Computed values

vdW-DF predicts that K2HgSe (Fm-3m) has a formation energy of -1.10 eV/atom.
revTPSS gives rhombohedral LaFeO₃ (remark: doubtful: it includes the strain energy of another functional's geometry) a formation energy of -2.41 eV/atom. Experiment gives LaFeO3 (Pnma) a formation enthalpy of -1351 kJ/mol (compiled experimental thermochemistry).
r2SCAN+D3(BJ)-ATM predicts that BaSrLa₄Zn₂O₁₀ (I422) has a formation energy of -3.10 eV/atom.
MACE-MPA-0 (machine-learned potential) gives ZnAu₂Al (P4/mmm) a formation energy of -0.26 eV/atom.
WC gives Sr₂P (Pnnm) a formation energy of -0.90 eV/atom.
PET-MAD-S 1.6 (machine-learned potential) predicts that CaCdGe (P4/nmm) has a formation energy of -0.52 eV/atom.
DFT (PBEsol) predicts that Rb₃AgI₂ (Immm) has a formation energy of -0.99 eV/atom.
DFT (r2SCAN) predicts that Mn₃Zn₂Al (Cmmm) has a formation energy of -0.16 eV/atom.
r2SCAN+rVV10 predicts that MnNi2 (Fd-3m) (remark: not the ground state) has a formation energy of -0.17 eV/atom.
r2SCAN+D3(BJ) predicts that Ba₃As₂Sb (P-62m) has a formation energy of -1.26 eV/atom.
hybrid DFT (HSE06) predicts that ordered MoAs₀.₅P₀.₅ (Pmc2₁) has a formation energy of -0.45 eV/atom.
vdW-DF-cx predicts that AgCu2GaO4 (I-42m) (remark: doubtful: it relaxed to a cell whose proportions differ from the given one's by over 8%) has a formation energy of -0.87 eV/atom.
PET-OMAD-S (machine-learned potential) predicts that Ti₂Ru₃RhAl₂ (P4/mmm) has a formation energy of -0.85 eV/atom.
DFT-LDA gives Sn₂CSi₅ (P-42m) a formation energy of 0.38 eV/atom.
DFT (PBEsol) predicts that Sc₂Ag₄Cu₂B (I4/mmm) has a formation energy of 0.06 eV/atom.
SOGGA gives Hf3Zr (Pmm2) a formation energy of 0.00 eV/atom.
vdW-DF3-opt2 predicts that Sr₂AuSb (Fm-3m) has a formation energy of -1.00 eV/atom.
LAK predicts that SnGe2SiO8 (C2/m) (remark: doubtful: it includes the strain energy of another functional's geometry) has a formation energy of -2.10 eV/atom.
MACE-MPA-0 (machine-learned potential) predicts that Ir₇Rh₂ (P-31m) has a formation energy of -0.01 eV/atom.
SevenNet-0 (machine-learned potential) predicts that Ba2AlSi (Amm2) has a formation energy of -0.38 eV/atom.
SCAN+rVV10 predicts that Mg₂LaSi₂ (P4/mmm) has a formation energy of -0.52 eV/atom.
vdW-DF2 gives Rb₂YScS₄ (P2/m) a formation energy of -2.05 eV/atom.
BLYP predicts that V₈Pd (I4/mmm) (remark: doubtful: it includes the strain energy of another functional's geometry) has a formation energy of -0.07 eV/atom.
DFT (PBEsol) gives CGeSi4 (Imm2) a formation energy of 0.25 eV/atom.